Sc6Sb5Se [C2/m, No. 12] | r2SCAN+rVV10 | mass density: 5.45 g/cc | decomposition energy (negative if stable): 2 meV per atom | cohesive energy per atom: 4.75 eV/atom | DOS at the Fermi level: 0.23 per eV per atom
YCr2Al20 [Fd-3m, No. 227] | r2SCAN, from the Fermi surface | average Drude plasma frequency: 2.97 eV
HfPd5 [C2/m, No. 12] | r2SCAN+rVV10 | mass density: 12.78 g/cc | decomposition energy (negative if stable): 62 meV per atom | cohesive energy per atom: 5.40 eV/atom | DOS at the Fermi level: 0.40 per eV per atom
MgCoNi [Cmcm, No. 63] | r²SCAN | mass density: 6.01 g/cc | decomposition energy (negative if stable): 33 meV per atom | cohesive energy per atom: 3.75 eV/atom | DOS at the Fermi level: 0.55 per eV per atom
Pd5Se8 [F-43m, No. 216] | r²SCAN | net spin moment: 0.00 Bohr magnetons per atom
Zr2TiN [C2221] | r²SCAN | mass density: 6.04 g/cc | decomposition energy (negative if stable): 57 meV per atom | cohesive energy per atom: 6.23 eV/atom | DOS at the Fermi level: 0.44 per eV per atom
CsK(ClO4)2 [P21/m, No. 11] | HSE | calculated E_gap: 7.73 eV
Ba3Pt2Sb3 [P-62m, No. 189] | r²SCAN | E_f: -1.08 eV/atom
B2 nickel monoaluminide | GGA-PBEsol | K0: 174 GPa [measured: bulk modulus 158 GPa]
rock salt tin telluride [Fm-3m, No. 225] | r²SCAN | atomic volume: 32.3 Å3/atom [measured: volume 31.11 Å³/atom (diffraction)]
Na3SnSb3 [Cm, No. 8], (001) surface plane | r²SCAN | non-dissociative H2O adsorption energy with the r2SCAN functional: -0.71 eV
L21 Au2ZrIn, (211) surface plane | r²SCAN | electron work function: 4.12 eV
SrPd6As4 [P-6m2, No. 187] | RPBE (remark: +1.09 eV and +0.61 eV on other faces) | difference in adsorption energy (H minus CO) calculated with the RPBE functional: 1.04 eV
SrMgSn [Pnma], (101) surface | the study of adsorption in BEEF-vdW (on RPBE's structures) | BEEF-vdW ensemble spread of the H* binding energy: 0.18 eV | BEEF-vdW ensemble standard deviation of the CO adsorption energy: 0.25 eV | BEEF-vdW error estimate for the adsorption energy of H relative to that of CO: 0.12 eV
Pd6Pt3Cu [P21/m, No. 11] | r²SCAN | elongation of the Wulff shape: 1.01 | flatness of the minimum-surface-energy crystal shape: 1 | weighted surface energy of the Wulff shape: 1.668 J/m² | ΔEf (5 nm particle): 0.159 eV/atom | sphericity (Wulff construction): 0.92
Y2Ni2Cu [Immm], (013) surface, no spin | r²SCAN | electron work function: 3.23 eV
LaMoO4 [C2/c, No. 15] | r2SCAN+U | net spin moment: 0.00 Bohr magnetons per atom
ilmenite-type LiNbO3 [R-3] | DD-RSH-CAM with spin-orbit coupling | calculated E_gap: 6.84 eV [measured: LiNbO3 (trigonal, R3c): band gap 4.0 eV]
copper aluminate [Fd-3m, No. 227] | r²SCAN (remark: the magnetic order is undecided) | net spin moment: 0.00 Bohr magnetons per atom
SrZn4Ge3 [P4/mmm], (113) surface | r²SCAN | electron work function: 3.97 eV
In5SnSb3Te [P1, No. 1], (03-1) surface plane | r2SCAN+rVV10 | surface energy per unit area: 0.53 J/m²
Zr8O2N3 [C2/m] | r²SCAN | shear modulus G: 63 GPa | modulus of elasticity in tension: 169 GPa
GdPb3 [Pm-3m, No. 221] | r²SCAN | minimum swap energy ΔE_swap over pairs of unlike atoms: 1.29 eV
A-site-ordered perovskite SrCu3Sn4O12 | r2SCAN, quasi-harmonic to first order | mean linear thermal expansion coefficient at room temperature from r2SCAN: 6.0 ×10⁻⁶ K⁻¹ | r2SCAN average linear TEC in the range 300–1000 K: 7.4 ×10⁻⁶ K⁻¹ | Grüneisen γ (300 K, r²SCAN): 1.23 | isochoric temperature derivative of pressure at room temperature from r2SCAN: 3.45 MPa/K
Ti3VC4 [Cmmm, No. 65] | r²SCAN (remark: 100% if the elements aren't told apart) | proportion of the equilibrium particle surface occupied by the dominant facet type: 68 %
calcium ferrite [Pnma, No. 62], (001) surface plane | r2SCAN+U+rVV10 | surface energy per unit area: 1.60 J/m²
CuCd2GaSe4 [I-42m, No. 121], interstitial sodium | a hydrogen-like model (on r2SCAN+rVV10's band mass) (remark: a hydrogen-like estimate) | donor level below the CBM: 0.01 eV | depth of the deepest CTL from the closest band edge: 0.01 eV
Zr5InPb3 [P63/mcm, No. 193] | r²SCAN | K0: 104 GPa
Al5C3N [P63/mmc] | r²SCAN | net spin moment: 0.00 Bohr magnetons per atom
Sr7Bi12MgO38 [R3, No. 146] | r2SCANh | calculated Eg^SOC: 1.56 eV | mass density: 6.90 g/cc | decomposition energy (negative if stable): 102 meV per atom
CaLaMgTaO6 [Pc, No. 7] | HSE | calculated minimum direct band gap: 5.90 eV | calculated Eg^SOC: 5.83 eV
CsCl-type iron rhodium, (210) surface plane | r²SCAN | surface energy per unit area: 2.38 J/m²